Calculated properties

crystal; space group; case; method; remark; net magnetic moment [μB/atom]; measured
Co2Cu2Ni(001); Immm; t_film = 18.6 Å; DFT-LDA; -; 0.7; -
Fe2PdPt(110); Pmmm; t_film = 8.7 Å; DFT-LDA; -; 1.6; -
Ni2Pd(10-10); P-3m1; t_film = 4.6 Å; r2SCAN meta-GGA; -; 0.7; -
CoNiPd6; P4/mmm; -; DFT (PBEsol); -; 0.5; -
Ni5Pt(100); Cmmm; t_film = 5.4 Å; DFT (PBE); -; 0.7; -
Fe3Ga; -; (111) slab, ~8 Å thick, outermost Fe replaced by Mn; DFT (PBE); -; 2.2; -
Fe3Ni4(001); C2/m; t_film = 5.8 Å; DFT (PBE); -; 1.6; -
AuCu5; -; (001) slab, around 13 Å thick, {111} surface in the parent cubic setting, substitutional Ni on the outermost Cu sites; DFT (PBE); -; 0.2; -
MnN2V(11-20); R-3m; t_film = 4.3 Å; DFT (PBE); -; 0.8; -
CoAg; P-6m2; (11-20) surface, 9.3 Å film; optB86b-vdW; -; 0.8; -
CeCu2Ge2(100); I4/mmm; t_film = 8.2 Å; DFT (PBEsol); -; 0.1; -
MnS3Sc2; Immm; -; revPBE; not the ground state; 0.7; -
AuMnZn2(110); P4/mmm; t_film = 3.9 Å; DFT (PBEsol); -; 0.9; -
BrFe2P; P4mm; free-standing 2D crystal, 2 monolayers; PBE+rVV10L; -; 1.2; -
MnNiTe2; R-3m; (11-20) surface, 5.7 Å film; AM05; -; 0.9; -
S4TiV; P2/m; -; LDA (VWN); -; 0.0; -
FeNi(110); P4mm; t_film = 7.1 Å; DFT (PBE); -; 1.7; -
AsCoLi(100); P4/nmm; t_film = 5.6 Å; DFT (PBE); -; 0.1; -
YFeNi2Pt2; Amm2; -; r2SCAN meta-GGA; -; 0.7; -
CoFe4Mn2Ni; P4mm; -; LAK; -; 2.6; -
NiCu; -; (001) film, about 8 Å thick ({311} on the underlying cubic axes), with Ag for the outermost Cu; DFT (PBEsol); -; 0.2; -
NbO4Ti; P4/mmm; -; DFT (PBE); -; 0.1; -
cobalt aluminide(10-10); R-3m; t_film = 5.5 Å; DFT (PBEsol); -; 0.4; -
TiAl3; -; (100) film, about 10 Å thick, with Ag for the outermost Al; DFT (PBE); -; 0.1; -
FeNi2; Pmmm; -; DFT (PBEsol); -; 1.3; FeNi2 (alloy, Fm-3m): saturation moment per atom 1.444 μB (2 K, SQUID)
gadolinium scandate; Pnma; -; r2SCAN meta-GGA; -; 1.4; -
CoCu3; Pmmm; (110) surface, 4.1 Å film; BLYP; -; 0.4; -
CaMnZn2(100); P4/nmm; t_film = 8.1 Å; DFT (PBEsol); -; 0.0; -
S2Se2VZr; Pm; -; vdW-DF2; -; 0.2; -
B2FeNi3(110); Fmm2; t_film = 3.6 Å; DFT-LDA; not the ground state; 0.5; -
Pd2Ni3; -; (100) film, about 7 Å thick ({211} on the underlying cubic axes), with Au for the outermost Pd; DFT (PBE); -; 0.5; -
Co2Si; Pnma; (100) surface, 9.6 Å film; r2SCAN meta-GGA; -; 0.7; -